Calculations on double perovskite Sr2ZnWO6 [P2_1/c] (+0.75% biaxial strain in the (001) plane) with PET-OMat-S (machine-learned potential) yield a total energy per atom referenced to zero strain of 0.652 meV atom⁻¹ and an avg. in-plane stress (+ = tension) of 1.067 GPa.
With GGA-PBEsol, we obtain for tetragonal MnFePd3Ni3 [P-4m2] (-0.5% biaxial strain in the (001) plane) a magnetic moment per atom of 1.21 Bohr magnetons per atom.
With r2SCAN meta-GGA, we obtain for Mg2STe [P3m1] a mean atomic volume of 27.8 Å3/atom.
With MACE-MPA-0 (machine-learned potential), we obtain for tetragonal GeSb2S4 [I-4m2] a mean atomic volume of 23.4 Å3/atom.
With MACE-MPA-0 (machine-learned potential), we obtain for FeCoPtNi [Pmmm] (at 3 GPa) a mean atomic volume of 12.4 Å3/atom.
Calculations on orthorhombic BiSbO4 [Cmmm] with rev-vdW-DF2 yield a direction-averaged hole mass m_h (harmonic mean) of 0.707 m0.
With PET-MAD-S 1.6 (machine-learned potential), we obtain for tetragonal LiPbN [P4_2/mmc] (at 3 GPa) a mean atomic volume of 16.2 Å3/atom.
With GGA-PBE, we obtain for rhombohedral CrFeO3 [R32] a mean atomic volume of 10.0 Å3/atom.
With PW91, we obtain for monoclinic Cd4SSeTe2 [Pm] (at 1 GPa) (remark: doubtful) a direction-averaged hole mass m_h (harmonic mean) of 0.453 m0.
With SevenNet-l3i5 (machine-learned potential), we obtain for orthorhombic AuGaTe2 [Cmmm] (P4/mmm order with 67% unlike pairs) a mean atomic volume of 25.1 Å3/atom.
With GGA-PBE, we obtain for monoclinic Sr2InSbN4 [C2/m] (-1.5% biaxial strain in the (001) plane) a lattice parameter a of 11.61 Å, a unit-cell parameter b of 3.406 Å, a unit-cell edge length c of 6.024 Å, a theoretical density of 6.629 g cm⁻³, a mean nearest-neighbour (NN) spacing of 2.338 Å and a d_min(In–first shell) of 2.361 Å.
Calculations on monoclinic ordered Ge0.5Si0.5O2 [P2_1] with GGA-PBE yield a ΔE_f of -2.08 eV/atom.
With GGA-PBEsol, we obtain for tetragonal Ni15Al4 [P4/mmm] a mean atomic volume of 11.1 Å3/atom.
With PET-MAD-S 1.6 (machine-learned potential), we obtain for orthorhombic ZrTaNb2N4 [Pmm2] (-2% biaxial strain in the (001) plane) a mean atomic volume of 10.6 Å3/atom.
Calculations on cubic ScRh3C [Pm-3m] (on the lattice of ErRh3C) with DFT-LDA yield a calculated band-gap energy of 0.00 eV.
Calculations on a sheet of InTe with DFT-LDA yield a lowest zone-centre optic mode frequency (negative when imaginary) of 31.47 cm-1.
With MACE-MPA-0 (machine-learned potential), we obtain for orthorhombic CdSTe4 [Pmn2_1] a ΔE_f of -0.02 eV/atom.
When Te (P3121) is measured, the volume is 33.77 Å³/atom (diffraction). Calculations on trigonal Te [P3_121] with r2SCAN+D3(BJ) yield a mean atomic volume of 33.8 Å3/atom.
With r2SCAN meta-GGA, we obtain for monoclinic Ta2NbVO10 [Pm] (+3% uniaxial strain along [100]) a lattice parameter a of 4.040 Å, a unit-cell parameter b of 3.771 Å, a unit-cell edge length c of 12.60 Å, a theoretical density of 5.759 g cm⁻³, a mean nearest-neighbour (NN) spacing of 1.822 Å and a d_min(V–first shell) of 1.596 Å.
With GGA-PBEsol, we obtain for trigonal CsAu3Se2 [P-3m1] (-2.25% biaxial strain in the (10-10) plane) a lowest zone-centre optic mode frequency (negative when imaginary) of 37.27 cm-1, a one-third of the trace of the high-frequency dielectric tensor of 7.025 and a zero-frequency electronic refractive index (directional average) of 2.651.
Experimentally, Si (Fd-3m) has a bulk modulus of 98 GPa (cubic diamond, 298 K). Calculations on Si-I with spline MEAM (force field) yield a bulk modulus B_0 of 100 GPa.
With GGA-PBEsol, we obtain for monoclinic TiTaC2 [C2/m] a mean atomic volume of 10.5 Å3/atom.
With MACE-MPA-0 (machine-learned potential), we obtain for hexagonal NiCu [P-6m2] an E − E(P4/mmm) of -18.65 meV atom⁻¹.
Calculations on monoclinic PtNiSi [Pm] with MACE-MPA-0 (machine-learned potential) yield a ΔE_f of -0.59 eV/atom.